Computed values

Task: estimate the HSE06@PBE result for ordered MgGe0.5Si0.5N2 (space group Pc) (uniaxial [100] strain of -1%).
Answer: calculated direct band gap 5.154 eV

Q: What does GW (G₀W₀@PBE) give for WSTe (space group R3m)?
A: The calculated direct band gap is 2.031 eV.

Q: What does HSE06@PBE give for a 2D form of WSeTe (uniaxial Δa/a0 = +0.5%, with a the shortest lattice vector)?
A: The calculated direct band gap is 1.862 eV.

Task: estimate the SCAN result for Y3Sc3InN7 (space group R3m).
Answer: calculated direct band gap 1.401 eV

Q: What does HSE06@PBE give for H4NF (space group P63mc) (+4.5% shear strain between [1-100] and [0001])?
A: The calculated direct band gap is 8.230 eV.

Q: What does mBJ give for MgScGaO4 (space group R3m) (+3% biaxial strain in the (0001) plane, other dimensions held)?
A: The calculated direct band gap is 5.095 eV.

Q: What does HSE06@PBE give for alpha-Si3N4 (space group P31c) (-2.4% biaxial strain in the (10-10) plane)?
A: The calculated direct band gap is 5.882 eV.
Measurements on unstrained Si3N4 (P31c) find an optical gap of 5.6 eV (powder, diffuse reflectance edge).

Task: estimate the B3LYP result for InTe (space group C2/m) (remark: doubtful: the step to a band edge, which was taken from another method's bands, may not hold here).
Answer: calculated direct band gap 1.068 eV
When InTe (tetragonal TlSe-type, I4/mcm) is measured, the band gap is 0.4 eV (77 K, scanning tunnelling spectroscopy).

Q: What does HSE06@PBE give for wurtzite AlSb (+2.4% (0001) biaxial strain)?
A: The calculated direct band gap is 1.111 eV.
Experimentally, unstrained AlSb (zincblende, F-43m) has a smallest direct gap of 2.3 eV (295 K, critical point E0, electroreflectance).

Q: What does HSE06@PBE give for tetragonal perovskite SrZrO3 (uniaxial [001] strain of -1.6%)?
A: The calculated direct band gap is 5.586 eV.

Q: What does HSEsol give for ordered MgS0.5Te0.5 (space group P3m1) (under biaxial strain of +2% in the (0001) plane, other dimensions fixed)?
A: The calculated direct band gap is 2.383 eV.

Q: What does GFN1-xTB (tight binding) give for ordered WS1.75Se0.25 (space group Pm) (-1.6% (001) biaxial strain)?
A: The calculated direct band gap is 1.788 eV.

Q: What does MS2 give for ZnTa2O6 (space group C2/m) (20 GPa)?
A: The calculated direct band gap is 3.502 eV.
Experiment gives ZnTa2O6 (Pbcn) at ambient pressure a band gap of 4.36 eV.

Task: estimate the r2SCAN+D4 result for Al4BiAs2Sb (space group R3m).
Answer: calculated direct band gap 0.350 eV

Q: What does LAK give for InGaS3 (space group R3c)?
A: The calculated direct band gap is 1.258 eV.
As measured, InGaS3 (P61) has a band gap of 2.73 eV (imaging spectroscopic ellipsometry).

Q: What does HSE06@PBE give for PbSeO3 (space group P21/m) (+1.6% (001) biaxial strain)?
A: The calculated direct band gap is 3.851 eV.
When unstrained PbSeO3 (P21/m) is measured, the band gap is 3.17 eV.

Q: What does HSE06@PBE give for Li2PtF6 (space group P42/mnm) (+1% (001) biaxial strain)?
A: The calculated direct band gap is 4.729 eV.

Task: estimate the HSE06@PBE result for CdHgS2 (space group P3m1).
Answer: calculated direct band gap 1.164 eV

Q: What does DFT-HSE06 give for AlBN2 (space group Amm2)?
A: The calculated direct band gap is 4.346 eV.

Q: What does GLLB-SC give for anatase-type ZrO2 (space group I41/amd) (-1.5% uniaxial strain along [001])?
A: The calculated direct band gap is 7.229 eV.
In the lab, unstrained ZrO2 (monoclinic, P21/c) shows a smallest direct gap of 5.3 eV (electron energy loss spectroscopy).

Task: estimate the DFT-HSE06 result for ordered Na0.5Li0.5LaHf2O6 (space group P1).
Answer: calculated direct band gap 5.543 eV

Task: estimate the optB88-vdW result for HfGeSi4N8 (space group R3m) (-3% biaxial strain in the (10-10) plane).
Answer: calculated direct band gap 1.586 eV

Q: What does revPBE give for cubic SrHfO3 (space group Pm-3m)?
A: The calculated direct band gap is 4.117 eV.
Experimentally, SrHfO3 (Pnma) has a band gap of 6.1 eV (film, spectroscopic ellipsometry).

Q: What does DFT-r2SCAN give for Ba3Ti2SnO9 (space group Pmm2)?
A: The calculated direct band gap is 3.082 eV.